DFT results

| Formula | Symmetry | System | Method | Calculated Eg (direct) [eV] | measured |
|---|---|---|---|---|---|
| monoclinic Al5As6In2P | Cm | shear strain of +3.6% between the [100] and [010] directions | HSE06@PBE | 1.876 | - |
| rhombohedral GaO3Y | R3c | - | HSE06 | 5.182 | - |
| Li2TaNbO6 | R-3 | +2% biaxial strain in the (0001) plane, other dimensions held | PBE | 2.866 | - |
| orthorhombic BiKO6Sn2 | Amm2 | - | HSE06@PBE | 3.383 | - |
| tetragonal barium yttrium tantalate | P4/mmm | +2% [110] uniaxial strain | PBEsol | 2.377 | unstrained Ba2YTaO6 (Fm-3m): band gap 4.6 eV (powder, diffuse reflectance) |
| B1 sodium bromide | - | (111) biaxial strain, ε = +1.5% | HSE06 | 5.070 | unstrained NaBr (rock-salt, Fm-3m): band gap 7.5 eV (approximate) |
| monoclinic Br2HMgNa | P2/m | at the lattice parameters of NaMgHCl2 | HSE06@PBE | 5.381 | - |
| A-type Y2O3 | P-3m1 | - | GW (G0W0 from PBE) | 6.081 | Y2O3 (Ia-3): band gap 5.6 eV (approximate) |
| cubic perovskite lead metagermanate | - | +2% [001] uniaxial strain, lateral dimensions fixed | HSE06 | 2.625 | - |
| tetragonal ordered Rb0.5K0.5Br0.5I0.5 | P4/mmm | +3.6% biaxial strain parallel to (001), zero out-of-plane strain | GW (G0W0 from PBE) | 6.105 | - |
| α-anhydrous magnesium chloride | - | - | GW (G0W0 from PBE) | 8.138 | band gap 9.2 eV |
| rhombohedral CaCdF4 | R-3m | (10-10) biaxial strain, ε = +1.5% | PBE | 4.474 | - |
| MgCuP | Pnma | +1.5% shear strain between [100] and [001] | HSE06 | 1.445 | - |
| monoclinic ordered AlAs0.875Sb0.125 | Pm | (001) biaxial strain, ε = +1% | HSE06@PBE | 1.903 | - |
| trigonal ordered In0.5Al0.5N | P3m1 | -1.5% [0001] uniaxial strain | revPBE | 0.974 | In0.5Al0.5N (alloy, wurtzite, P63mc): optical gap 2.56 eV (film, sputtered on sapphire, degenerate n-type 10^20-10^21 cm-3, Burstein-Moss shifted) |
| w-boron nitride | P63mc | +2% biaxial strain parallel to (11-20), zero out-of-plane strain | GW (G0W0 from LDA) | 10.02 | BN (hexagonal (h-BN), P63/mmc): smallest direct gap 6.45 eV (film, doped, 300 K, photocurrent excitation spectroscopy) |
| rhombohedral silver sulfoiodide | R3 | - | vdW-DF-cx | 1.108 | Ag3SI (α, Im-3m): optical gap 1.47 eV (298 K, quenched, photoacoustic spectroscopy) |
| HfGe3O8 | P-42m | - | GW (G0W0 from PBE) | 3.359 | - |
| GeSiAs2Cl2 | C2 | +1.5% biaxial strain in the (001) plane | HSE06@PBE | 1.784 | - |
| InGa3O6 | R3 | +1% biaxial strain in the (0001) plane | HSE06@PBE | 4.054 | In0.5Ga1.5O3 (alloy, monoclinic beta-Ga2O3 type (dominant), C2/m): band gap 4.55 eV (film) |
| wurtzite Si0.5Ge0.5 | - | - | GW (G0W0 from LDA) | 0.821 | - |
| zinc-blende BeSe | F-43m | - | PBEsol | 4.288 | smallest direct gap 5.5 eV (zincblende, direct gap at zone centre) |
| orthorhombic ordered In0.25Al0.75N | Pmn21 | - | PBE | 2.096 | - |
| monoclinic GeSi5 | C2/m | +2% [010] uniaxial strain | GW (G0W0 from PBE) | 1.069 | - |
| monoclinic Al5GaN3P3 | Cm | - | PBEsol | 0.345 | - |
| half-Heusler FeSbTa | - | - | GW (G0W0 from PBE) | 0.973 | - |
| LaYAl2O6 | R32 | - | PBE0@PBE | 7.447 | - |
| trigonal S4SnTi | P-3m1 | +2.4% biaxial strain parallel to (0001), zero out-of-plane strain | PBEsol0 | 1.828 | - |
| CuAu-I Al0.5Ga0.5As | - | -0.5% [100] uniaxial strain | HSE06 | 2.061 | - |
| orthorhombic ordered Hf0.5Zr0.5O2 | Pmmn | +1% [010] uniaxial strain | HSE06@PBE | 6.173 | - |
| Hg3AsSe4I | - | sheet, +0.5% biaxial strain in its plane | HSE06@PBE | 2.713 | - |
| tetragonal tungstic oxide | P-421m | under 8 GPa | HSE06@PBE | 2.718 | WO3 (P21/c) at ambient pressure: smallest direct gap 3.5 eV (direct optical gap, photoelectrochemical) |